First-principles data

Task: estimate the PBEsol result for Sn$_3$Pb$_3$S$_4$Se$_2$ (P3m1, No. 156).
Answer: volume 25 Å³ per atom

Task: estimate the HSE06 result for ZnMg$_2$PbSeTe$_3$ (Amm2, No. 38).
Answer: volume 27 Å³ per atom

Q: What does GFN1-xTB (tight binding) give for AlB3N4 (P-43m) (at 16 GPa)?
A: The volume is 7 Å³ per atom.

Task: estimate the optB88-vdW result for W$_2$MoN$_6$ (C222, No. 21) (pressurized to 1.5 GPa).
Answer: volume 21 Å³ per atom

Task: estimate the PET-OMat-S (machine-learned potential) result for cubic perovskite HgCsF$_3$ (biaxially strained by -3.6% in the (111) plane).
Answer: volume 20 Å³ per atom
Measurements on unstrained HgCsF3 (Pm-3m) find a volume of 19.09 Å³/atom (diffraction).

Task: estimate the PBEsol result for LiLuS2 (R-3m).
Answer: volume 19 Å³ per atom

Task: estimate the MS0 result for InLa$_7$ (Fm$\bar{3}$m, No. 225) (under uniaxial strain of +1.5% in the [110] direction).
Answer: volume 33 Å³ per atom

Q: What does PBEsol+U give for Zn$_3$Mg$_2$S$_5$ (Imm2, No. 44)?
A: The volume is 20 Å³ per atom.

Task: estimate the PET-OMat-S (machine-learned potential) result for GaAlN2 (R-3m) (+1.6% uniaxial strain along [11-20]).
Answer: volume 9 Å³ per atom

Task: estimate the r2SCAN result for GaIn$_2$Cd$_3$P$_3$Se$_3$ (Cm, No. 8) (pressurized to 3 GPa).
Answer: volume 25 Å³ per atom

Q: What does r2SCAN give for Ga4AlPAs4 (R3m) (-0.75% biaxial strain in the (0001) plane)?
A: The volume is 22 Å³ per atom.

Q: What does r2SCAN give for Al$_2$BaSe$_2$Te$_2$ (Cccm, No. 66) (under uniaxial strain of -1% in the [100] direction)?
A: The volume is 33 Å³ per atom.

Q: What does Stillinger-Weber (force field) give for CdHg5S4Te2 (P3m1) (+3% uniaxial strain along [11-20])?
A: The volume is 28 Å³ per atom.

Task: estimate the r²SCAN+D3(BJ) result for CuAg7S4 (Cm).
Answer: volume 18 Å³ per atom

Task: estimate the PET-OMat-S (machine-learned potential) result for InRh$_3$Mg$_2$ (Cmmm, No. 65).
Answer: volume 16 Å³ per atom

Q: What does r2SCAN give for MnSi$_2$ (P6$_4$22, No. 181)?
A: The volume is 11 Å³ per atom.

Q: What does GFN1-xTB (tight binding) give for Al5P2As3 (Cm) (at 6 GPa)?
A: The volume is 20 Å³ per atom.

Task: estimate the optB88-vdW result for Sb2Se3 (C2/m).
Answer: volume 28 Å³ per atom
Measurements on Sb2Se3 (Pnma) find a volume of 27.09 Å³/atom (diffraction).

Task: estimate the PBEsol result for Au$_3$Ru (Cmmm, No. 65).
Answer: volume 16 Å³ per atom

Task: estimate the r2SCAN result for ScZr4Cu (P4/mmm).
Answer: volume 21 Å³ per atom

Task: estimate the HSE06 result for Ga$_3$Ag$_2$Ta (P4mm, No. 99).
Answer: volume 17 Å³ per atom

Q: What does LDA give for CuCo$_2$Hf (P4/mmm, No. 123)?
A: The volume is 12 Å³ per atom.

Task: estimate the r²SCAN+rVV10 result for Fe2Co3Pt (P4mm).
Answer: volume 12 Å³ per atom

Task: estimate the PET-OMat-S (machine-learned potential) result for Ag$_4$SrBa (Immm, No. 71).
Answer: volume 29 Å³ per atom